Simulation summary

formula & symmetry & system & functional & V/N [Å³/atom] & lab value \\
\hline
SrAg2Sn2 & I4/mmm & - & PET-OMAD-S (machine-learned potential) & 24.8 & volume 25.58 Å³/atom (diffraction) \\
HfTaC2 & P-6m2 & - & DFT (r2SCAN) & 13.8 & - \\
In & I4/mmm & -2.4% uniaxial strain along [100] & MACE-MPA-0 (machine-learned potential) & 27.1 & unstrained In (I4/mmm): volume 26.02 Å³/atom (diffraction) \\
TiHfCN & P3m1 & - & DFT (r2SCAN) & 11.0 & - \\
CdZn2Sb2 & P-3m1 & - & PET-OMat-S (machine-learned potential) & 25.0 & - \\
3C-SiC & F-43m & at 10 GPa & SCAN & 9.9 & SiC (F-43m) at ambient pressure: volume 10.35 Å³/atom (diffraction) \\
w-boron nitride & - & 6 GPa & PET-MAD-S 1.6 (machine-learned potential) & 5.8 & BN (F-43m) at ambient pressure: volume 5.91 Å³/atom (diffraction) \\
rutile iridium(IV) oxide & - & -2.4% (001) biaxial strain & DFT-PBE & 10.5 & unstrained IrO2 (P42/mnm): volume 10.68 Å³/atom (diffraction) \\
B2 BePd & Pm-3m & - & MS2 & 11.0 & volume 11.13 Å³/atom (diffraction) \\
TiSiC2 & R3m & +1% (0001) biaxial strain & PET-MAD-S 1.6+D3(BJ) (machine-learned potential) & 11.7 & - \\
ZrPtGe & F-43m & uniaxial [110] strain of -1% & SevenNet-l3i5 (machine-learned potential) & 19.9 & unstrained ZrPtGe (Pnma): volume 16.91 Å³/atom (295 K, diffraction) \\
ordered Ta0.5Nb0.5W & Pmmm & - & PET-OMAD-S (machine-learned potential) & 16.5 & - \\
beta-cristobalite silicon(IV) oxide & I-42d & -3% (110) biaxial strain & BKS (force field) & 15.7 & unstrained SiO2 (P3221): volume 12.58 Å³/atom (298 K, diffraction) \\
rocksalt hafnium(III) nitride & - & uniaxial [110] strain of -0.8% & PET-OMat-S (machine-learned potential) & 11.6 & unstrained HfN (Fm-3m): volume 11.53 Å³/atom (diffraction) \\
marcasite-type iron diphosphide & - & - & DFT (r2SCAN) & 12.7 & - \\
β-hafnium metal & - & - & DFT (r2SCAN) & 22.2 & Hf (P63/mmc): volume 22.35 Å³/atom (diffraction) \\
rocksalt titanium(IV) carbide & - & +2.4% (001) biaxial strain & DFT-PBE & 10.6 & unstrained TiC (Fm-3m): volume 10.13 Å³/atom (diffraction) \\
HfTi2C3 & I4/mmm & - & DFT (r2SCAN) & 11.0 & - \\
Ti2TaWN2 & P4mm & - & r²SCAN+SOC & 12.3 & - \\
AgCuIn2 & P-3m1 & - & WC & 20.2 & - \\
nickel monoboride (NiB) & Cmcm & - & DFT-PBE & 8.1 & volume 8.02 Å³/atom (diffraction) \\
hcp elemental magnesium & - & 1 GPa & LAK & 21.8 & Mg (P63/mmc) at ambient pressure: volume 23.79 Å³/atom (diffraction) \\
WC-type tantalum(III) nitride & - & uniaxial [1-100] strain of +2.25% & DFT (r2SCAN) & 10.9 & unstrained TaN (P-6m2): volume 10.78 Å³/atom (diffraction) \\
ordered Sr0.75Ca0.25O & Pm-3m & - & PET-OMAD-S (machine-learned potential) & 16.1 & - \\